Calculated properties

NaCaAs (sodium calcium arsenide) [#216] was studied in r²SCAN, where its orientation-averaged phonon thermal conductivity at room temperature equals 7.595 W m⁻¹ K⁻¹ and its lattice thermal conductivity (κxx + κyy + κzz)/3 at room temperature with one isotope per element equals 7.647 W m⁻¹ K⁻¹. Within PET-MAD-S 1.6 (machine-learned potential), beta-cristobalite SiO2 [I-42d] is found to have an orientation-averaged phonon thermal conductivity at room temperature of 14.58 W m⁻¹ K⁻¹, a phonon thermal conductivity perpendicular to the c-axis at room temperature of 15.57 W m⁻¹ K⁻¹, a c-axis phonon thermal conductivity κph at room temperature of 12.59 W m⁻¹ K⁻¹ and a lattice thermal conductivity (κxx + κyy + κzz)/3 at room temperature with one isotope per element of 14.60 W m⁻¹ K⁻¹. Experimentally, SiO2 (P3221) has a thermal conductivity of 6.21 W/(m K) (in the basal plane, 300 K, TPRC recommended value from measurements). Experimentally, SiO2 (amorphous, vitreous silica) has a thermal conductivity of 1.38 W/(m K) (298 K). Experimentally, SiO2 (quartz, P3121) has a thermal conductivity of 13 W/(m K) (single crystal, along c, 298 K). half-Heusler HfRhAs was studied in PET-OMat-S (machine-learned potential) (remark: doubtful), where its orientation-averaged phonon thermal conductivity at room temperature equals 14.90 W m⁻¹ K⁻¹ and its lattice thermal conductivity (κxx + κyy + κzz)/3 at room temperature with one isotope per element equals 14.96 W m⁻¹ K⁻¹. ordered CdSe0.25Te0.75 [#38] was studied in PET-OMAD-S (machine-learned potential), where its orientation-averaged phonon thermal conductivity at room temperature equals 3.987 W m⁻¹ K⁻¹ and its lattice thermal conductivity (κxx + κyy + κzz)/3 at room temperature with one isotope per element equals 4.042 W m⁻¹ K⁻¹. Within PET-MAD-S 1.6+D3(BJ) (machine-learned potential), SiSSe [Cmmm] is found to have an orientation-averaged phonon thermal conductivity at room temperature of 8.357 W m⁻¹ K⁻¹ and a lattice thermal conductivity (κxx + κyy + κzz)/3 at room temperature with one isotope per element of 8.779 W m⁻¹ K⁻¹. Within GGA-PBEsol, Zn3CdO4 [P-43m] is found to have an orientation-averaged phonon thermal conductivity at room temperature of 18.26 W m⁻¹ K⁻¹ and a lattice thermal conductivity (κxx + κyy + κzz)/3 at room temperature with one isotope per element of 19.59 W m⁻¹ K⁻¹. Within PET-MAD-S 1.6 (machine-learned potential), AgInSTe [I212121] is found to have an orientation-averaged phonon thermal conductivity at room temperature of 0.395 W m⁻¹ K⁻¹ and a lattice thermal conductivity (κxx + κyy + κzz)/3 at room temperature with one isotope per element of 0.395 W m⁻¹ K⁻¹. Within PET-OMat-S (machine-learned potential), perovskite potassium metatantalate (+0.5% [110] uniaxial strain) is found to have an orientation-averaged phonon thermal conductivity at room temperature of 9.198 W m⁻¹ K⁻¹ and a lattice thermal conductivity (κxx + κyy + κzz)/3 at room temperature with one isotope per element of 9.243 W m⁻¹ K⁻¹. As measured, unstrained KTaO3 (Pm-3m) has a thermal conductivity of 13.1 W/(m K) (300 K). lead niobate [#12] was studied in r²SCAN (remark: doubtful), where its orientation-averaged phonon thermal conductivity at room temperature equals 2.205 W m⁻¹ K⁻¹ and its lattice thermal conductivity (κxx + κyy + κzz)/3 at room temperature with one isotope per element equals 2.208 W m⁻¹ K⁻¹. fluorite cadmium difluoride [#225] (-1.5% [111] uniaxial strain) was studied in GGA-PBEsol (remark: doubtful: two programs disagree under PBEsol), where its orientation-averaged phonon thermal conductivity at room temperature equals 3.791 W m⁻¹ K⁻¹, its phonon thermal conductivity perpendicular to the c-axis at room temperature equals 3.714 W m⁻¹ K⁻¹, its c-axis phonon thermal conductivity κph at room temperature equals 3.945 W m⁻¹ K⁻¹ and its lattice thermal conductivity (κxx + κyy + κzz)/3 at room temperature with one isotope per element equals 3.799 W m⁻¹ K⁻¹. Experimentally, unstrained CdF2 (Fm-3m) has a thermal conductivity of 4.4 W/(m K) (300 K, steady-state longitudinal heat flow). Within r²SCAN, ScInAl2N4 (scandium indium aluminum nitride) [#166] (at a pressure of 2.5 GPa) (remark: doubtful: the k-mesh, or the interpolation on it, may be too coarse) is found to have an orientation-averaged phonon thermal conductivity at room temperature of 12.62 W m⁻¹ K⁻¹, a c-axis phonon thermal conductivity κph at room temperature of 8.344 W m⁻¹ K⁻¹ and a lattice thermal conductivity (κxx + κyy + κzz)/3 at room temperature with one isotope per element of 12.63 W m⁻¹ K⁻¹. Within PET-OMAD-S (machine-learned potential), Sr2CaS3 (strontium calcium sulfide) [#164] is found to have an orientation-averaged phonon thermal conductivity at room temperature of 6.283 W m⁻¹ K⁻¹, a phonon thermal conductivity perpendicular to the c-axis at room temperature of 6.594 W m⁻¹ K⁻¹, a c-axis phonon thermal conductivity κph at room temperature of 5.660 W m⁻¹ K⁻¹ and a lattice thermal conductivity (κxx + κyy + κzz)/3 at room temperature with one isotope per element of 6.348 W m⁻¹ K⁻¹.